Nd3Co11B4 (P6/mmm): theory against experiment

Volume. Calculations give 12.3 Å³/atom with DFT-PBE and 12.24 Å³/atom with DFT (r2SCAN). Experiment gives 12.37 Å³/atom (diffraction).

Lattice constant c. Calculations give 9.714 Å with DFT-PBE. In the lab it is 9.742 Å (Ce3Co11B4 type, 298 K), 9.772 Å (diffraction) and 9.808 Å (Ce3Co11B4 type, 298 K).

Lattice constant a. Calculations give 5.129 Å with DFT-PBE. Experiment gives 5.14 Å (Ce3Co11B4 type, 298 K), 5.129 Å (diffraction) and 5.132 Å (Ce3Co11B4 type, 298 K).